Simulation summary

With LDA, we obtain for Ni1 Si2 (Fm-3m) (remark: doubtful: it includes the strain energy of another functional's geometry) a ΔE$_f$ of -0.43 eV/atom. Experimentally, it has a formation enthalpy of -92.9 kJ/mol (298 K).
With LDA, we obtain for PbGeBr2I2 (P2/m) (remark: doubtful: it includes the strain energy of another functional's geometry) a ΔE$_f$ of -0.99 eV/atom.
With PW91, we obtain for Ag3 Au1 Cu2 In2 (Pmm2) (remark: doubtful: it includes the strain energy of another functional's geometry) a ΔE$_f$ of 0.12 eV/atom.
With LDA, we obtain for ordered RuGe$_{0.5}$Si$_{0.5}$ (P2$_1$) (remark: doubtful: it includes the strain energy of another functional's geometry) a ΔE$_f$ of -0.45 eV/atom.
Calculations on AlIn5P2As3Sb (P1) with PBEsol (remark: doubtful: it includes the strain energy of another functional's geometry) yield a ΔE$_f$ of -0.20 eV/atom.
With MACE-MPA-0 (machine-learned potential), we obtain for K1 Ni2 Se2 (I4/mmm) a ΔE$_f$ of -0.52 eV/atom.
With PBE+D3(BJ), we obtain for orthorhombic Sr$_2$Si a ΔE$_f$ of -0.52 eV/atom. Experimentally, it has a formation enthalpy of -119.1 kJ/mol (powder, 298 K, Knudsen effusion mass spectrometry and weight loss).
With MACE-MPA-0 (machine-learned potential), we obtain for Hf2 Pd1 (I4/mmm) a ΔE$_f$ of -0.53 eV/atom.
With PET-OMat-S (machine-learned potential), we obtain for Ni4 V1 Zr1 (C2/m) a ΔE$_f$ of -0.28 eV/atom.
Calculations on Hg2 Se1 Te2 Zn1 (Imm2) with PET-MAD-S 1.6 (machine-learned potential) yield a ΔE$_f$ of -0.37 eV/atom.
Calculations on In2Al2P3As (Cm) with PET-OMat-S (machine-learned potential) yield a ΔE$_f$ of -0.40 eV/atom.
With SevenNet-0 (machine-learned potential), we obtain for a 2D slab of Bi3 Sb1 Se1 Te5 (Cm) (1 ML) (remark: doubtful: it includes the strain energy of another functional's geometry) a ΔE$_f$ of -0.25 eV/atom.
With r2SCAN, we obtain for Ta2Se8I (I422) (remark: doubtful: it includes the strain energy of another functional's geometry) a ΔE$_f$ of -0.61 eV/atom.
Calculations on A15 Zr$_3$Au with PBEsol yield a ΔE$_f$ of -0.39 eV/atom.
With PBEsol, we obtain for ordered Hg$_{0.5}$Cd$_{0.5}$S$_{0.5}$Te$_{0.5}$ (R3m) (remark: doubtful: it includes the strain energy of another functional's geometry) a ΔE$_f$ of -0.31 eV/atom.
With PET-OMAD-S (machine-learned potential), we obtain for ordered Cd$_{0.8}$Zn$_{0.2}$Se$_{0.2}$S$_{0.8}$ (Cm) a ΔE$_f$ of -0.65 eV/atom.
Calculations on N2 Ta1 V1 (P-6) with PBE (remark: doubtful: it includes the strain energy of another functional's geometry) yield a ΔE$_f$ of -1.11 eV/atom.
Calculations on gamma-CuI with PBEsol yield a ΔE$_f$ of -0.28 eV/atom. In the lab, CuI (F-43m) shows a formation enthalpy of -67.8 kJ/mol (marshite, 298 K).
Calculations on Ga1 In1 Li3 (R3m) with SCAN (remark: doubtful: it includes the strain energy of another functional's geometry) yield a ΔE$_f$ of -0.39 eV/atom.
With r2SCAN, we obtain for As1 Ga2 N1 (R3m) (remark: doubtful: it includes the strain energy of another functional's geometry) a ΔE$_f$ of -0.16 eV/atom.
With PBEsol, we obtain for rutile VO$_2$ (P4$_2$/mnm) (remark: doubtful: it includes the strain energy of another functional's geometry) a ΔE$_f$ of -2.46 eV/atom. Measurements on it find a formation enthalpy of -713 kJ/mol (tetragonal).
Calculations on ordered Ta$_{0.5}$Nb$_{0.5}$P (Imm2) with PET-OMat-S (machine-learned potential) yield a ΔE$_f$ of -0.95 eV/atom.
With PBE, we obtain for Si2 Sr1 (P-3m1) (remark: doubtful: it includes the strain energy of another functional's geometry) a ΔE$_f$ of -0.36 eV/atom. In the lab, Si2 Sr1 (I41/amd) shows a formation enthalpy of -120.9 kJ/mol (298 K, Knudsen effusion mass spectrometry and weight loss).
With r2SCAN, we obtain for a 2D slab of Mo1 Se4 Ta1 (C2/m) (1 ML) (remark: doubtful: it includes the strain energy of another functional's geometry) a ΔE$_f$ of -0.80 eV/atom.